1. Pb2ZrTiO6 (PZT 50/50) (space group Pmm2): GGA-PBEsol unit-cell parameter a 4.004 Å, cell parameter along the b axis 7.935 Å, lattice constant c 4.263 Å, calculated density 7.964 g/cm³, mean NN distance 2.032 Å, average distance from Ti to its 5 nearest neighbors 1.942 Å
2. S1 Se2 Te1 W2 (space group P3m1), substitutional phosphorus impurity at the selenium site (site 2 of 2), 25% P: r2SCAN+D3(BJ) unit-cell parameter a 3.315 Å, lattice constant c 13.00 Å, doped-site bond distance d_avg, averaged over the 3 nearest neighbours 2.381 Å, atomic volume change ΔΩ/Ω0 -1.426 %
3. WMoS2Se2 (space group P-6m2), V substituting for W, 1 in 4: PBE+D3(BJ) unit-cell parameter a 3.214 Å, lattice constant c 12.34 Å, doped-site bond distance d_avg, averaged over the 6 nearest neighbours 2.474 Å, atomic volume change ΔΩ/Ω0 -0.509 %
4. γ-Ba4Ta2O9 (space group P6_3/m): GGA-PBEsol unit-cell parameter a 6.078 Å, lattice constant c 16.55 Å [lab value: a = 6.189, c = 16.128 Å (diffraction)]
5. Ag1 Ca1 O4 P1 (space group Cmcm), substitutional cadmium impurity at the silver site, 1 in 4: GGA-PBEsol unit-cell parameter a 5.607 Å, cell parameter along the b axis 9.162 Å, lattice constant c 7.007 Å, doped-site bond distance d_avg, averaged over the 4 nearest neighbours 2.453 Å, atomic volume change ΔΩ/Ω0 1.340 %
6. Sc4Co7Ge6 (space group Im-3m), Si substituting for Ge, 16.7% Si: LDA unit-cell parameter a 7.640 Å, doped-site bond distance d_avg, averaged over the 5 nearest neighbours 2.328 Å, atomic volume change ΔΩ/Ω0 -0.805 %
7. Ge3 N8 Si2 Sn1 (space group R3m): GGA-PBEsol unit-cell parameter a 5.824 Å, lattice constant c 14.22 Å
8. C1 Nb1 Ti1 (space group P3m1): GGA-PBE unit-cell parameter a 3.085 Å, lattice constant c 4.939 Å, calculated density 6.231 g/cm³, mean NN distance 2.153 Å, shortest interatomic distance 2.138 Å
9. stannite copper cadmium tin sulfide (space group I-42m): r²SCAN unit-cell parameter a 5.584 Å, lattice constant c 10.88 Å [lab value: a = 5.581 Å (tetragonal)]
10. O4 V1 W1 (space group Pc): GGA-PBE unit-cell parameter a 4.940 Å, cell parameter along the b axis 4.929 Å, lattice constant c 5.156 Å, calculated density 8.088 g/cm³, mean NN distance 2.005 Å, conventional-cell β 102.2 deg
11. InGaAlP3 (space group Imm2), Ge substituting for P (next to 2 Al and 2 In), 1 in 15: GGA-PBEsol unit-cell parameter a 3.906 Å, cell parameter along the b axis 3.974 Å, lattice constant c 17.02 Å, doped-site bond distance d_avg, averaged over the 4 nearest neighbours 2.508 Å, atomic volume change ΔΩ/Ω0 0.796 %
12. Ga1 Rb1 S2 (space group C2/c): r²SCAN unit-cell parameter a 7.526 Å, cell parameter along the b axis 11.53 Å, lattice constant c 5.889 Å, calculated density 3.156 g/cm³, mean NN distance 2.588 Å, average distance from Rb to its 8 nearest neighbors 3.594 Å